Calculated properties

BeF2 (Fm-3m) by HSE06@PBE => computed energy gap 8.56 eV
ZrW2 (Fd-3m), +1% biaxial strain in the (110) plane, other dimensions held by rev-vdW-DF2 => computed energy gap 0.00 eV; vs measured: unstrained ZrW2 (Fd-3m): band gap = 0 eV (a metal, no gap)
Ti3NbH8 (Pm-3m) by DFT (LDA) => computed energy gap 0.00 eV
WVCN (P3m1) by DFT-PBE => computed energy gap 0.00 eV
K (Fm-3m) by RPBE => computed energy gap 0.00 eV; vs measured: K (Im-3m): band gap = 0 eV (a metal, no gap)
tetragonal TiPbO3, +0.8% biaxial strain parallel to (001) by DFT-PBEsol => computed energy gap 1.68 eV
KZnSb (P63/mmc) by DFT-HSE06 => computed energy gap 1.31 eV
delafossite InAgO2, (0001) plane strained biaxially by +3.6%, remaining dimensions unchanged by AM05 (remark: doubtful: the gap is so narrow that the bands may be crossed or inverted) => computed energy gap 0.06 eV; vs measured: unstrained InAgO2 (3-layer polytype, R-3m): band gap = 2.05 eV (powder, diffuse reflectance)
PtTa2W (P4/mmm) by DFT-r2SCAN => computed energy gap 0.00 eV
tetragonal SiS2 (I-42d), -4.5% biaxial strain in the (001) plane by PBE+D3(BJ) => computed energy gap 2.63 eV
B2AsN (P-4m2) by mBJ => computed energy gap 0.47 eV
rock salt LiCl by DFT-PBEsol => computed energy gap 6.37 eV; vs measured: band gap = 9.4 eV (rock salt, mostly low-temperature values)
ZnS (F-43m), at the lattice parameters of ZnSe by DFT-PBEsol => computed energy gap 1.45 eV; vs measured: unstrained ZnS (sphalerite, F-43m): band gap = 3.6 eV (at Γ)
cubic BAs (F-43m), at 16 GPa by PBE0 => computed energy gap 2.47 eV; vs measured: BAs (zincblende, F-43m) at ambient pressure: band gap = 1.82 eV
B3N2P (I-4m2), -2% biaxial strain parallel to (100) by HSE06@PBE => computed energy gap 1.98 eV
B1 NaBr by DFT-PBE => computed energy gap 4.06 eV; vs measured: band gap = 7.1 eV